Simulation summary

* ordered Si0.5Ge0.5 in P63/mmc, #194: MS2 N(E) within ~0.2 eV of E_F 0.330 states/eV per atom, average electron speed at the Fermi level 12.00 10⁵ m/s, energy relative to zinc blende 414.9 meV atom⁻¹
* tungsten digermanide in I4/mmm, #139, uniaxial strain ∥ [110]: +1%: SCAN N(E) within ~0.2 eV of E_F 0.172 states/eV per atom, average electron speed at the Fermi level 4.745 10⁵ m/s
* ordered Mg0.5Zn1.5Ag in P6/mmm, #191: PBEsol N(E) within ~0.2 eV of E_F 0.295 states/eV per atom, VRH shear modulus G 42.22 GPa, VRH-averaged elastic modulus E 109.5 GPa, stiffness matrix element C11 143.0 GPa, stiffness matrix element C12 56.83 GPa, stiffness matrix element C13 58.00 GPa
* B2 CoHf in Pm-3m, #221: r²SCAN+SOC (remark: not the ground state) N(E) within ~0.2 eV of E_F 0.393 states/eV per atom, maximum site-projected spin moment 1.428 μB, largest magnitude of the atomic orbital moment μ_L 0.063 μB
* Y3ZrN4 in Cmmm, #65: HSE06 N(E) within ~0.2 eV of E_F 0.130 states/eV per atom
* VB3 in C2/m, #12: HSE03+SOC N(E) within ~0.2 eV of E_F 0.149 states/eV per atom
* L12 Mn3Ge, biaxially strained by +1% in the (001) plane: LAK N(E) within ~0.2 eV of E_F 0.957 states/eV per atom, average electron speed at the Fermi level 3.772 10⁵ m/s, spin polarization near the Fermi level -61.81 %, maximum site-projected spin moment 3.933 μB, ΔE vs. the undeformed cell 0.319 meV atom⁻¹, average in-plane normal stress (+ tensile, − compressive) 0.398 GPa [experiment: unstrained Mn3Ge (Pm-3m): ordered moment 0.87 μB (powder, for Mn, saturation magnetisation per Mn)]
* HfTaGe in Fmmm: WC N(E) within ~0.2 eV of E_F 0.536 states/eV per atom
* Ag3Pd in Pm-3m, #221, with the lattice vectors of Ag3Cu: r²SCAN+D3(BJ) (remark: doubtful) N(E) within ~0.2 eV of E_F 0.240 states/eV per atom, average electron speed at the Fermi level 10.07 10⁵ m/s
* tantalum disilicide in P4/nmm, #129, with the lattice vectors of TaGe2: HISS N(E) within ~0.2 eV of E_F 0.312 states/eV per atom
* Ti2NbPd in Fm-3m, #225: AM05 N(E) within ~0.2 eV of E_F 1.039 states/eV per atom, average electron speed at the Fermi level 2.783 10⁵ m/s
* W3MoC4 in P-6m2: LDA (VWN) N(E) within ~0.2 eV of E_F 0.170 states/eV per atom
* Ir5Pt in P4/mmm, #123: HSE06 N(E) within ~0.2 eV of E_F 0.801 states/eV per atom
* BaMgPd2Zn2 in P-3m1, #164, biaxially strained by -0.5% in the (11-20) plane: PBEsol N(E) within ~0.2 eV of E_F 0.420 states/eV per atom, ΔE vs. the undeformed cell 0.255 meV atom⁻¹, average in-plane normal stress (+ tensile, − compressive) -0.451 GPa
* niobium(II) oxide in Pm-3m, #221, uniaxial strain ∥ [111]: -0.5%: HSE06 N(E) within ~0.2 eV of E_F 0.233 states/eV per atom, ΔE vs. the undeformed cell 0.357 meV atom⁻¹, uniaxial stress (+ tensile, − compressive) -1.803 GPa
* Ru2AuGa4 in I4/mmm, #139: r²SCAN N(E) within ~0.2 eV of E_F 0.480 states/eV per atom